First-principles data

formula  symmetry  system  expt.  theory  remark  result
RbLiCdS₂  I-4m2, no. 119  -  -  PBEsol  -  mean atomic volume 23.5 Å³/atom
LiCo₆P₄  P-6m2, no. 187  -  -  r²SCAN  -  room-temperature resistivity 60.3 μΩ-cm
TaNb₂Mn  Immm, no. 71  -  -  r²SCAN  -  softest optical mode frequency at q = 0 (negative if unstable) 137.4 cm^-1
delta-gallia  -  -  Ga2O3 (C2/m): electronic permittivity = 3.72 (square of refractive index), refractive index = 1.92 (at 589 nm)  PBEsol  -  softest optical mode frequency at q = 0 (negative if unstable) 139.3 cm^-1; average ε_∞ 4.325; polarization-averaged long-wavelength refractive index 2.080; n_e − n_o 0.000
BaZn₂O₃  Immm, no. 71  -  -  WC  -  enthalpy of formation -2.11 eV per atom
BaNbSbO₆  Cm, no. 8  -  -  HSE06  -  mean atomic volume 15.8 Å³/atom
ordered GaMo₀.₅W₀.₅O₄F  P-4m2, no. 115  -0.8% uniaxial strain along [100]  -  r²SCAN  -  mean atomic volume 13.0 Å³/atom
Ta₄ZrNbW₂Co₄  Amm2, no. 38  +1.5% biaxial strain in the (001) plane  -  LDA  -  electronic density of states near the Fermi level (within about 0.4 eV) 0.965 states/eV per atom
Si2CSn  Fmm2  -  -  LDA  -  mean atomic volume 17.9 Å³/atom
BN  P-6m2  +1% uniaxial strain along [0001]  unstrained BN (hexagonal, P63/mmc): highest zone-centre phonon = 1370 cm⁻¹ (Lorentz oscillator parameters from literature infrared data)  r2SCAN+rVV10  without LO-TO splitting  top zone-centre optical mode 1375 cm^-1
LaGe₂TaO₈  I-4, no. 82  -  -  B3LYP  -  theoretical minimum vertical band gap 5.406 eV
IrAgZn₄Si₂  P-6m2, no. 187  -  -  PET-OMAD-S (machine-learned potential)  -  B_0 123 GPa
ordered Cd₀.₅Mg₀.₅S₀.₅Te₀.₅  Pmm2, no. 25  -  -  HSE06  -  softest optical mode frequency at q = 0 (negative if unstable) 55.99 cm^-1
CaZnAl₆  P4/mmm, no. 123  -  -  PBEsol  -  enthalpy of formation -0.08 eV per atom
Sr2Li2SSeF2  P4mm  -  -  r²SCAN  -  average electron effective mass 0.52 mₑ
Zn₆S₅Te  Cm, no. 8  +2% uniaxial strain along [010], other dimensions held  -  PBEsol  -  strain energy per atom 3.067 meV atom⁻¹; uniaxial stress (tension positive) 2.355 GPa